Calculated properties

formula & symmetry & case & method & remark & result & measured \\
\hline
Ba$_{2}$TlIO$_{6}$ & R3, No. 146 & with the lattice vectors of Sr$_{2}$TlIO$_{6}$ & evGW0@PBEsol & - & calculated minimum direct band gap 3.898 eV & - \\
CH$_{4}$ & I$\bar{4}$3m, No. 217 & at p = 1.5 GPa & DD-r²SCANH & - & calculated minimum direct band gap 12.71 eV & - \\
BeCd$_{2}$Hg$_{2}$Se$_{5}$ & I$\bar{4}$m2, No. 119 & - & SCAN0 & - & calculated minimum direct band gap 1.606 eV & - \\
Mg5CdO6 & P-6m2 & on the lattice of Mg5ZnO6 & PBE0-1/3 & - & calculated minimum direct band gap 4.842 eV; median energy of optical transitions 14.04 eV & - \\
Rb$_{2}$Li$_{2}$ThO$_{4}$ & C2/m, No. 12 & (010) biaxial strain, ε = +2.25% & DSH & - & calculated minimum direct band gap 6.675 eV & - \\
Li$_{2}$BiSbS$_{4}$ & P2/m, No. 10 & - & LDA & - & calculated minimum direct band gap 1.061 eV & - \\
half-Heusler LiMgSb & - & with the lattice vectors of LiMgBi & GW (G₀W₀@PBE) & - & calculated minimum direct band gap 2.269 eV & - \\
Ba$_{2}$SrAs$_{2}$ & P$\bar{3}$m1, No. 164 & - & HSE12 & - & calculated minimum direct band gap 1.414 eV; orientationally averaged effective hole mass (harmonic average) 0.407 m_0 & - \\
Ga$_{5}$P$_{3}$Se$_{3}$ & Pmm2, No. 25 & - & HSE06 & - & calculated minimum direct band gap 1.742 eV & - \\
stannite-type Cu$_{2}$CdSnSe$_{4}$ & - & - & TPSSh & - & calculated minimum direct band gap 0.325 eV & band gap 0.96 eV \\
Li$_{3}$BrICl & Cc, No. 9 & (100) biaxial strain, ε = +1.5% & evGW@r²SCAN & - & calculated minimum direct band gap 7.599 eV & - \\
Na$_{2}$PdC$_{2}$ & P$\bar{3}$m1, No. 164 & -3.6% strain along the [0001] axis, no transverse cell relaxation & HSE06 & - & calculated minimum direct band gap 1.491 eV; elastic strain energy 29.08 meV/atom; tension-positive uniaxial stress -15.22 GPa & unstrained Na2PdC2 (P-3m1): smallest direct gap 2.09 eV (powder, diffuse reflectance) \\
AgMgInS$_{3}$ & Cm, No. 8 & - & PBEsol & - & calculated minimum direct band gap 0.610 eV & - \\
wurtzite CdTe & P63mc & +1.5% biaxial strain in the (11-20) plane & PBEsol0 & - & calculated minimum direct band gap 1.733 eV & CdTe (P63mc): band gap 1.47 eV (film, UV-Vis absorption) \\
Sr3SSe2 & P-3m1 & +0.5% uniaxial strain along [1-100] & HSE06 & - & calculated minimum direct band gap 3.722 eV; elastic strain energy 0.157 meV/atom; tension-positive uniaxial stress 0.340 GPa & - \\
InGa$_{3}$NP$_{2}$As & Pmm2, No. 25 & - & evGW0@r²SCAN & - & calculated minimum direct band gap 0.699 eV & - \\
Ge7Si3 & R3m & +2.4% biaxial strain in the (11-20) plane & HSE06 & - & calculated minimum direct band gap 0.960 eV; elastic strain energy 14.36 meV/atom; average in-plane stress (tensile positive) 4.199 GPa & - \\
CdI2-type SiS$_{2}$ & - & -0.5% axial strain in the [11$\bar{2}$0] direction & r²SCAN+D3(BJ) & - & calculated minimum direct band gap 2.350 eV & - \\
NbOsSb & F-43m & - & TPSSh & - & calculated minimum direct band gap 2.123 eV & - \\
Ga$_{4}$Al$_{2}$P$_{3}$As$_{3}$ & P$\bar{4}$m2, No. 115 & +3% axial strain in the [100] direction & HSE06 & - & calculated minimum direct band gap 1.849 eV & - \\
Cs$_{2}$AgCl$_{7}$ & I4/mmm, No. 139 & - & HSE06 & - & calculated minimum direct band gap 1.803 eV & - \\
CuAlSnTe4 & I-4 & - & GW (G₀W₀@HSE06) & - & calculated minimum direct band gap 1.497 eV & - \\
NbRhSn half-Heusler & - & +1.5% axial strain in the [111] direction & HSE06 & - & calculated minimum direct band gap 1.477 eV & - \\
BaSrGe & F$\bar{4}$3m, No. 216 & - & PBEsol & doubtful: the gap is so narrow that the bands may be crossed or inverted & calculated minimum direct band gap 0.073 eV & - \\
m-HfO$_{2}$ & - & -2.4% axial strain in the [100] direction & r2SCAN & - & calculated minimum direct band gap 4.773 eV & unstrained HfO2 (monoclinic, P21/c): smallest direct gap 5.61 eV (powder, 300 K, diffuse reflectance) \\
Ga2AlSb3 & I-4m2 & - & r2SCAN & - & calculated minimum direct band gap 0.754 eV & - \\
MgCd$_{3}$Hg$_{2}$Se$_{6}$ & P3m1, No. 156 & - & HSE06 & - & calculated minimum direct band gap 0.796 eV & - \\
ordered In$_{0.5}$Ga$_{0.5}$S$_{0.5}$Se$_{0.5}$ & P6$_{3}$mc, No. 186 & - & optB88-vdW & - & calculated minimum direct band gap 0.729 eV & - \\
Si$_{2}$S$_{3}$O & C2, No. 5 & (010) biaxial strain, ε = +2% & HSE06 & - & calculated minimum direct band gap 4.489 eV; elastic strain energy 4.461 meV/atom; average in-plane stress (tensile positive) 1.662 GPa & - \\
Al2NP & P3m1 & - & HSEsol & - & calculated minimum direct band gap 0.264 eV & - \\
K2Sr2AsP & P-4m2 & on the lattice of K2Ba2AsP & HSEsol+SOC & - & calculated minimum direct band gap 1.422 eV & - \\
AsF$_{3}$ & Ama2, No. 40 & - & B3PW91 & - & calculated minimum direct band gap 7.477 eV & - \\